DFT results

Q: What does PBEsol give for NbNi2Zn3 in P4/mmm?
A: The near-Fermi-level density of states (DOS, window half-width ≈ 0.2 eV) is 0.508 states/eV per atom.

Task: estimate the HSEsol result for gallium on the aluminum site in Ag$_3$Al in C2/m (1 of 8 replaced).
Answer: near-Fermi-level density of states (DOS, window half-width ≈ 0.4 eV) 0.243 states/eV per atom

Q: What does TASK give for gallium on the platinum site in RhPtCu$_2$ in P4/mmm (1 of 8 replaced)?
A: The near-Fermi-level density of states (DOS, window half-width ≈ 0.4 eV) is 1.137 states/eV per atom.

Q: What does HSE06 give for AgAlO2 in Pna21?
A: The computed largest energy gap near the Fermi level is 2.404 eV and the computed energy of the lowest unoccupied state relative to the highest occupied state is 2.404 eV.
In the lab, it shows an optical gap of 2.95 eV (at an unstated temperature, on a powder).

Task: estimate the PBEsol result for the (010) surface of Cu2ZnSnSeTe3 in Cm (12.7 Å film).
Answer: E$_{vac}$ − E$_{VBM}$ 4.72 eV

Q: What does r²SCAN+D3(BJ) give for Mo2V2S7Te in P3m1?
A: The a-axis lattice constant is 3.216 angstrom and the c lattice constant is 24.69 angstrom.

Q: What does LDA give for Ba$_3$In$_2$As$_3$P in Cm (remark: doubtful: it includes the strain energy of another functional's geometry)?
A: The energy relative to the composition-weighted average of Ba$_3$In$_2$As$_4$ and Ba$_3$In$_2$P$_4$ in their C2/m forms is 11.79 meV/atom.

Q: What does r2SCAN give for the (110) surface of Ba2MgSO6 in Fm-3m (8.2 Å film)?
A: The average nearest-neighbor distance ⟨d$_{NN}$⟩ is 1.943 angstrom, the extent of the slab's atomic coordinates along the surface normal is 7.784 angstrom and the shortest interatomic distance is 1.528 angstrom.

Task: estimate the r2SCAN result for the (11-20) surface of CoNiCu2 in P-6m2 (6.2 Å film).
Answer: surface formation energy 2.17 J/m^2

Task: estimate the r2SCAN result for BeCuAgCl$_4$ in I$\bar{4}$.
Answer: atomic volume 22.7 Å³ per atom

Q: What does r²SCAN+D3(BJ)-ATM give for Mg$_{16}$O$_4$AsS$_{11}$ in Cm?
A: The maximum local spin moment is 0.467 Bohr magnetons.

Q: What does HISS give for an ordered MgS$_{0.8}$Se$_{0.2}$(1 0 0) slab in I4/mmm (d$_{slab}$ = 7.4 Å)?
A: The computed min. direct gap is 2.492 eV.

Task: estimate the DD-r²SCANH result for a neutral Y-on-Lu antisite in YLuO3 in R3c (30-atom cell).
Answer: computed largest energy gap near the Fermi level 7.169 eV and computed energy of the lowest unoccupied state relative to the highest occupied state 7.169 eV

Task: estimate the r²SCAN+D3(BJ) result for a neutral native hafnium interstitial in HfTi$_2$SnS$_8$ in P2/m (24-atom supercell).
Answer: displacement d$_{max}$ of the most displaced host atom 0.383 angstrom

Task: estimate the PET-MAD-S 1.6 (machine-learned potential) result for a β-silver gallate(0 1 0) slab (d$_{slab}$ = 14.2 Å).
Answer: surface formation energy 1.17 J/m^2

Q: What does MVS give for a neutral Ca interstitial in CaLa3Te4 in Cmmm (32-atom cell)?
A: The near-Fermi-level density of states (DOS, window half-width ≈ 0.4 eV) is 0.566 states/eV per atom.

Task: estimate the PBEsol result for a PdAu$_4$In(1 0 0) slab in C2/m (d$_{slab}$ = 17.4 Å).
Answer: surface formation energy 1.18 J/m^2

Task: estimate the MS-B86bl result for a neutral Ba-on-Ir antisite in BaIr2Ga9 in P6/mmm (24-atom cell).
Answer: near-Fermi-level density of states (DOS, window half-width ≈ 0.4 eV) 0.387 states/eV per atom

Task: estimate the r2SCAN result for a La$_3$Ga$_3$Ge(0 1 0) slab in Imm2 (d$_{slab}$ = 8.8 Å).
Answer: surface formation energy 1.24 J/m^2

Task: estimate the r²SCAN+rVV10+SOC result for MnP-type palladium monosilicide in Pnma.
Answer: ΔE$_f$ -0.52 eV atom⁻¹
As measured, it has a formation enthalpy of -54 kJ/mol.

Task: estimate the PET-OMat-S (machine-learned potential) result for a Pt$_2$NiCu$_5$(11$\bar{2}$0) slab in R3m (d$_{slab}$ = 6.6 Å).
Answer: surface formation energy 1.84 J/m^2

Task: estimate the HSE06 result for an AuAgCuIn(11$\bar{2}$0) slab in P3m1 (d$_{slab}$ = 6.0 Å).
Answer: computed bandgap 0.00 eV

Q: What does r2SCAN give for Ba$_2$SiS$_5$ in Cm?
A: The m$_h$* (harmonic average over directions) is 1.085 m0.

Task: estimate the BEEF-vdW result for Ag$_5$Cu$_3$ in Pmm2.
Answer: near-Fermi-level density of states (DOS, window half-width ≈ 0.4 eV) 0.271 states/eV per atom